PBEsol gives high-pressure UO3 ([100], [010] shear strain component = +1.8%) a lowest optical-branch frequency at the BZ center (negative for an imaginary mode) of 64.62 cm⁻¹, a one-third of the trace of the high-frequency dielectric tensor of 6.835 and a mean long-wavelength refractive index of 2.614.
PBE0 predicts that tetragonal Ni2LaS4 [#88] (FM ordering) has a maximum local spin moment of 0.559 Bohr magnetons.
PET-MAD-S 1.6 (machine-learned potential) gives PbCd2SnS4 [Pmmm] an average volume per atom of 23 Å³/atom.
optPBE-vdW predicts that trigonal Ga2In2PSb3 [#156] (-2.4% equibiaxial strain in (0001), other strain components zero) has a calculated energy gap of 0.0 eV.
PBEsol predicts that tetragonal CuRh8 [#139] (at a pressure of 16 GPa) has a DOS near E_F (about ±0.2 eV) of 1.538 states/eV per atom.
r2SCAN gives tetragonal Ru2LaSrGe2 [#99] a unit-cell parameter a of 4.358 angstrom, a c-axis lattice parameter of 7.184 angstrom, a density ρ of 6.984 g/cc and a mean nearest-neighbour (NN) spacing of 2.706 angstrom.
PBEsol gives CrB-type ScSi [#63] a DOS near E_F (about ±0.2 eV) of 0.522 states/eV per atom and a mean Fermi velocity ⟨v_F⟩ of 4.286 10⁵ m/s.
PBEsol predicts that orthorhombic Cu5Ta [#65] has an average volume per atom of 13 Å³/atom.
r2SCAN+D3(BJ) predicts that rhombohedral InBi3S6 [#160] has a unit-cell parameter a of 3.957 angstrom, a c-axis lattice parameter of 55.51 angstrom, a density ρ of 6.182 g/cc and a mean nearest-neighbour (NN) spacing of 2.717 angstrom.
r2SCAN gives hexagonal Sc3Sb2Te [#194] an enthalpy of formation of -1.2 eV/atom.
PBEsol gives monoclinic Ti2PtCoSi4 [#6] an average volume per atom of 14 Å³/atom.
PBEsol gives 2H-AlCuO2 [#194] (uniaxial strain ε = +1.6% along [11-20]) a CBM effective mass of 0.67 m_0.
optB88-vdW predicts that Ta6GeSb [Pm-3] has a DOS near E_F (about ±0.2 eV) of 0.926 states/eV per atom.
r2SCAN50 gives cubic CaTe [#221] an average volume per atom of 30 Å³/atom. Measurements on CaTe (Fm-3m) find a volume of 31.93 Å³/atom (diffraction).
rVV10 predicts that triclinic C5H8BrIN2OSe [#2] (remark: doubtful) has a direction-averaged hole mass m_h (harmonic mean) of 3.684 m_0.
r2SCAN gives tetragonal PtBaSi3 [#107] a lowest optical-branch frequency at the BZ center (negative for an imaginary mode) of 117.6 cm⁻¹.
HSEsol+SOC predicts that orthorhombic TaTi3C3 [#63] (+1.6% equibiaxial strain in (010), other strain components zero) has a calculated energy gap of 0.0 eV.
PET-OMat-S (machine-learned potential) predicts that triclinic ZnCd2PbSe4 [#1] has an average volume per atom of 28 Å³/atom.
PET-OMat-S+D3(BJ) (machine-learned potential) predicts that Hg4MgSe4Te [Imm2] has an average volume per atom of 30 Å³/atom.
r2SCAN gives monoclinic In2Au8Sb [#12] a DOS near E_F (about ±0.4 eV) of 0.313 states/eV per atom.
r2SCAN gives monoclinic C28H14O6 [#14] (at a pressure of 4 GPa) a direction-averaged hole mass m_h (harmonic mean) of 1.797 m_0.
optB88-vdW gives Hf2Ir2Co2InGa [P-4m2] a DOS near E_F (about ±0.2 eV) of 0.607 states/eV per atom.
SevenNet-l3i5 (machine-learned potential) predicts that tetragonal Al5CuRu5Nb [#119] has a lowest optical-branch frequency at the BZ center (negative for an imaginary mode) of 93.41 cm⁻¹.
HSE06 predicts that tetragonal GaInCaTe4 [#82] has a calculated E_g (direct) of 1.448 eV.